DFT results

Within GGA-PBEsol, B2 TiRu is found to have an elastic tensor component C44 of 93.66 GPa, a Poisson's ratio (Voigt–Reuss–Hill average) of 0.286, an aggregate compressional wave velocity V_P of 6.672 km/s, a transverse acoustic velocity v_T in polycrystalline form of 3.651 km/s and a θ_D from elastic constants of 501.6 K.

Li2ZrN2 (space group P-3m1, #164) ((0001) biaxial strain, ε = +0.8%) was studied in r²SCAN, where its conduction-band effective mass equals 0.82 mₑ.

AgHF2 (space group R-3m, #166) was studied in PET-OMAD-S (machine-learned potential), where its bulk modulus K equals 49 GPa.

Within PET-OMAD-S (machine-learned potential), Ca3La (space group Pm-3m) is found to have a cell volume per atom of 39.4 A^3/atom.

Within PET-OMAD-S (machine-learned potential), zinc-blende GaAs (space group F-43m, #216) (uniaxially strained by -1.2% along [110]) (remark: without LO-TO splitting) is found to have a maximum zone-center phonon frequency (no LO-TO splitting) of 259 cm-1. Measurements on unstrained GaAs (F-43m) find a highest zone-centre phonon of 269 cm⁻¹ (far-infrared ellipsometry).

Within r²SCAN, cristobalite-type BPO4 (space group I-4) (remark: doubtful: it includes the strain energy of another functional's geometry) is found to have a formation energy per atom of -2.53 eV atom⁻¹.

AlB2N2P (space group P3m1) was studied in MACE-MPA-0 (machine-learned potential), where its elastic tensor component C44 equals 89.94 GPa, its Poisson's ratio (Voigt–Reuss–Hill average) equals 0.340, its aggregate compressional wave velocity V_P equals 9.953 km/s, its transverse acoustic velocity v_T in polycrystalline form equals 4.902 km/s and its θ_D from elastic constants equals 769.9 K.

Within HSE06@PBE, 6H-SiC (space group P63mc, #186) ((11-20) biaxial strain, ε = +0.8%) is found to have a calculated smallest valence-to-conduction band gap at the same k-point of 4.139 eV. As measured, unstrained SiC (3C, F-43m) has a smallest direct gap of 5.8 eV (X5v-X1c critical point transition, assigned with band calculation, reflectivity).

B2 CoAl (space group Pm-3m, #221) ((111) biaxial strain, ε = +2.25%) was studied in r²SCAN, where its (ρλ)_ab equals 19.77 10⁻¹⁶ Ω m², its ρλ along the c-axis equals 20.97 10⁻¹⁶ Ω m², its E(ε) − E(0) equals 15.73 meV atom⁻¹ and its mean biaxial stress (tension positive) equals 9.582 GPa.

Al2AsSb (space group P-4m2) was studied in GGA-PBE, where its formation energy per atom equals -0.32 eV atom⁻¹.

Within vdW-DF-cx, Rb (space group Im-3m, #229) ((111) biaxial strain, ε = +2.4%) is found to have a (ρλ)_ab of 22.27 10⁻¹⁶ Ω m², a ρλ along the c-axis of 22.32 10⁻¹⁶ Ω m², an E(ε) − E(0) of 2.494 meV atom⁻¹ and a mean biaxial stress (tension positive) of 0.263 GPa.

delafossite CuGaO2 was studied in PBE0, where its calculated VBM–CBM gap equals 3.15 eV. In the lab, CuGaO2 (R-3m) shows a band gap of 2.55 eV (powder, optical absorption).